First-principles data

With HSE06, we obtain for MgZn2As2 in P-3m1 a theoretical minimum direct energy gap of 1.57 eV. Calculations on alpha-silver orthovanadate with r²SCAN+rVV10 yield a K0 of 78 GPa. Calculations on Sr2CoO2(CO3) in Ima2 with r2SCAN yield a crystal density of 4.69 g/cc, a decomposition energy (negative if stable) of 55 meV per atom and a cohesive energy Ec of 5.59 eV/atom. Calculations on lithium monoboride (LiB) in R-3m with r2SCAN yield a formation energy from the elements of 0.0 eV/atom. Calculations on tantalum dioxyfluoride (TaO2F) in P21/c with r²SCAN+rVV10 yield a formation energy from the elements of -3.2 eV/atom. Calculations on Sr2AgAuP2 in Pmma with r2SCAN yield a net spin moment of 0.0 μ_B/atom. Calculations on CsTl2PbCl5 in Cc (spin polarisation off) with PBE yield a V/N of 38 Å³ per atom. With PBE, we obtain for CsEuF3 in Pm-3m a crystal density of 5.01 g/cc, a decomposition energy (negative if stable) of -1 meV per atom, a cohesive energy Ec of 4.54 eV/atom and a N(EF) of 0.38 per eV per atom. With r²SCAN+D4, we obtain for PSOF7 in P1 a net spin moment of 0.0 μ_B/atom. With r²SCAN linear response, we obtain for NaMn3O4 in Pm-3m (transition: Curie) a Curie-Weiss temperature from linear response of 116 K. With GW (G0W0@r²SCAN), we obtain for ScAlCO in P-3m1 (start: r²SCAN) a theoretical band-gap energy of 1.5 eV. With r2SCAN, we obtain for Mn4SnSe2 in I4/mmm a net spin moment of 0.0 μ_B/atom. Calculations on dolomite-type barium titanium borate with HSE06 yield a theoretical minimum direct energy gap of 4.24 eV. Calculations on SiBr2Cl in C2/m with r²SCAN+D4 yield a net spin moment of 0.0 μ_B/atom. Calculations on NiPdHg4 in P4/mmm with r2SCAN yield a K0 of 85 GPa. Calculations on Li2BaCaN2 in Pmn21 with r2SCAN yield a formation energy from the elements of -0.6 eV/atom. With r²SCAN+rVV10, we obtain for Ruddlesden–Popper Cs2PbBr4 a theoretical band-gap energy of 2.4 eV. Calculations on NaBiCu2F8 in I422 with r2SCAN yield a t_max (frontier d bands) of 0.032 eV, a spread in frontier d-orbital energies εd of 0.00 eV, a frontier d-band width of 0.42 eV and a dimensionality of the strong-hopping network of 3. Calculations on TbIn4Te5 in P3m1 with r²SCAN+rVV10 yield a V/N of 33 Å³ per atom. Calculations on Mg3O(OH)4 in P-3m1 with vdW-DF-cx yield a V/N of 8 Å³ per atom. Calculations on RbRuO3 in R-3 with r2SCAN yield a net spin moment of 0.6 μ_B/atom. With HSE06, we obtain for RbScF4 in P4/mbm a theoretical minimum direct energy gap of 8.72 eV. With r2SCAN, we obtain for Tl2AlF5 in Cmcm a formation energy from the elements of -2.9 eV/atom. With HSEsol, we obtain for MgBe2P2 in P-3m1 a theoretical band-gap energy of 1.2 eV. Calculations on NaTi2O4 in Cmcm with r2SCAN yield a V/N of 10 Å³ per atom. Experiment gives NaTi2O4 (Pnma) a volume of 10.51 Å³/atom (diffraction). With r2SCAN, we obtain for LuReOsSi2 in I-4m2 a formation energy from the elements of -0.6 eV/atom. Calculations on Th3NiRh2 in Cmcm with r2SCAN yield a formation energy from the elements of -0.8 eV/atom. With r²SCAN+rVV10 fit to orders, mean field, we obtain for β-sodium ferrite (transition: Néel) a MFA antiferromagnetic transition temperature T_N by energy-mapping analysis of 1687 K. With PBEsol+DMFT at 600 K with a fixed double counting, we obtain for ordered Hf0.5Ti0.5Fe2 in F-43m (double counting: fixed, kelvin: 600) a magnetic-ion character at the poorer band edge in DMFT, set to 0 if gapless or if a wide band determines the gap of 0.0 %. Calculations on KBa2InO4 in I-42m with r²SCANh yield a formation energy from the elements of -2.1 eV/atom. With PBEsol+DMFT at 600 K with no U on the anions, we obtain for Li4NiSbO6 in C2 (double counting: following, kelvin: 600) a magnetic-ion character at the poorer band edge in DMFT, set to 0 if gapless or if a wide band determines the gap of 0.0 %. With r2SCAN, we obtain for Sr2LuNbO6 in Fm-3m a crystal density of 6.35 g/cc, a decomposition energy (negative if stable) of 51 meV per atom and a cohesive energy Ec of 6.49 eV/atom.